Simulation summary

HSE predicts that In3GaAs2Sb2 [Pmm2, no. 25] (+3% biaxial strain in the (001) plane) (remark: doubtful: the gap is so narrow that the bands may be crossed or inverted) has a theoretical smallest direct gap of 0.165 eV.

HSE predicts that anatase TiO2 [I41/amd, no. 141] (+3.38% shear strain between [001] and [100]) has a theoretical smallest direct gap of 4.026 eV, a hole mass (harmonic mean over directions) of 1.424 m_e, an energy relative to the unstrained cell of 2.125 meV/atom and a shear stress of 1.827 GPa. As measured, unstrained TiO2 (anatase, I41/amd) has a smallest direct gap of 3.98 eV (experiment quoted from earlier work) and a hole mass of 0.8 m_e.

r²SCAN gives BaTa2S6 [C2/m, no. 12] (+2% biaxial strain in the (100) plane, other dimensions held) a theoretical smallest direct gap of 1.632 eV.

DD-RSH-CAM predicts that InGaWO6 [P-31c, no. 163] has a theoretical smallest direct gap of 5.079 eV.

r2SCAN+rVV10 predicts that SrIn2As2 [R-3m, no. 166] (on the lattice of SrAl2As2) has a theoretical smallest direct gap of 0.771 eV.

SCAN+rVV10 predicts that ScSiSe3 [P-31m, no. 162] (on the lattice of ScSiTe3) has a theoretical smallest direct gap of 1.664 eV.

HSE gives GaAl6Sb4As3 [R3m, no. 160] (+3% biaxial strain in the (0001) plane, other dimensions held) a theoretical smallest direct gap of 0.779 eV, an energy relative to the unstrained cell of 21.62 meV/atom and a mean in-plane stress, positive in tension of 4.061 GPa.

PBE0 gives HgZn4Te5 [R3m, no. 160] (+2% uniaxial strain along [0001]) a theoretical smallest direct gap of 1.788 eV.

SOGGA11 predicts that Hg6ZnCd5Se4Te8 [Fmm2, no. 42] has a theoretical smallest direct gap of 0.620 eV.

MGGAC predicts that Mg3Cd2ZnSe6 [P3m1, no. 156] has a theoretical smallest direct gap of 2.460 eV.

mBEEF gives PbZrO3 [R-3, no. 148] a theoretical smallest direct gap of 4.026 eV.

HSE12 predicts that CdClI [P21/m, no. 11] (+3.6% uniaxial strain along [001]) has a theoretical smallest direct gap of 3.643 eV.